Experimentally, RbVF3 (Pm-3m) has a volume of 14.63 Å³/atom (diffraction). According to hybrid DFT (HSE06), RbVF3 (P63/mmc) has a volume of 17.2 Å³ per atom.
According to hybrid DFT (HSE06), Cs3Tl2Cl5 (I4/m, #87) has a theoretical band gap of 5.07 eV.
At the DFT-PBE level, GdCuZn (Imm2, #44) shows a shear modulus of 21.3 GPa and a Young's modulus of 58 GPa.
According to DD-r2SCANH with spin-orbit coupling, LuBiF6 (Pmn21, #31) has an excess of the least direct gap over the band gap by DD-r2SCANH of 0.25 eV.
According to DFT (r2SCAN), Cu7O6 (R-3m, #166) has a theoretical band gap of 0.08 eV.
According to r2SCAN+U+rVV10, CoCrI4 (P21212, #18) has a density of 5.31 g/cm³ and an energy above competing phases of 76 meV/atom.
At the DFT (r2SCAN) level, BaP3 (C2/m, #12) shows a net moment of 0.00 μB per atom.
According to DFT (r2SCAN), Mn6Ir2N (I4/mmm, #139) (remark: the magnetic order is undecided) has a net moment of 0.06 μB per atom.
At the DFT (r2SCAN) level, Cr2AlB2 MAB phase shows a shear modulus of 182 GPa and a Young's modulus of 422 GPa.
At the hybrid DFT (HSE06) level, CuNiF6 (P-1, #2) shows a volume of 11.2 Å³ per atom.
According to DFT-PBE, Sm2Rh15 (R-3m) has a volume of 16.1 Å³ per atom.
At the DFT (r2SCAN) level, Co2Be7Si2 (P3m1, #156) shows a volume of 8.7 Å³ per atom.
According to DFT-PBE, infinite-layer SrCuO2 has an energy of formation of -1.70 eV per atom.
At the r2SCAN+U level, Li4Ni3F12 (P-1, #2) shows a density of 3.80 g/cm³ and an energy above competing phases of 19 meV/atom.
According to DFT (r2SCAN), NH4I7 (R3m, #160) has a volume of 34.4 Å³ per atom.
According to DFT-PBE, Zr2GaB2 (P-6m2, #187) has a theoretical band gap of 0.00 eV.